Formula & Space group & Case & experiment & Theory & Remark & Volume [Å³/atom] \\
\hline
lead hafnium oxide & P4mm, tetragonal & - & PbHfO3 (Pbam): volume = 14.12 Å³/atom (diffraction) & rSCAN & - & 14 \\
Ag2PbGeTe4 & Ama2 & -1.6% biaxial strain in the (001) plane & - & PBEsol & - & 29 \\
Ni1 Pt1 & P$\bar{6}$m2, hexagonal & uniaxial strain ∥ [0001]: +3.6% & - & LDA & - & 13 \\
Br3 Na2 & R$\bar{3}$c, rhombohedral & - & - & PBEsol & - & 28 \\
Co1 P1 W1 & Pnma, orthorhombic & - & - & PBE & - & 12 \\
In1 N6 Sc4 Y1 & C2, monoclinic & - & - & PBE & - & 12 \\
O6 Ru1 Sr2 Zr1 & P4/mmm, tetragonal & - & - & MACE-MPA-0 (machine-learned potential) & not the ground state & 14 \\
Bi1 Li2 O6 V1 & R3, rhombohedral & -1% (0001) biaxial strain & - & PET-OMAD-S (machine-learned potential) & - & 11 \\
Sc1 V1 Zn2 & P4/mmm, tetragonal & AFM stacking of FM (110) layers & - & PBEsol & - & 16 \\
BaPb3Al2Nb2O12 & I4mm & - & - & r2SCAN+rVV10 & - & 12 \\
Al4NP2As & R3m & - & - & PET-MAD-S 1.6 (machine-learned potential) & - & 18 \\
AuPd3Sn4 & C2/m & - & - & PBE & - & 21 \\
zinc-blende ZnS & F-43m & - & volume = 19.78 Å³/atom (diffraction) & r2SCAN+D3(BJ) & - & 19 \\
Co3 Pd1 Si4 & R3, rhombohedral & +2% (10$\bar{1}$0) biaxial strain & - & PBE & - & 12 \\
Fe1 Mn1 O5 Rb6 & Cm, monoclinic & - & - & PBE+U & - & 24 \\
In3GaN3As & P3m1 & +1% biaxial strain in the (11-20) plane & - & SevenNet-0 (machine-learned potential) & doubtful: it relaxed to a cell whose proportions differ from the given one's by over 8% & 18 \\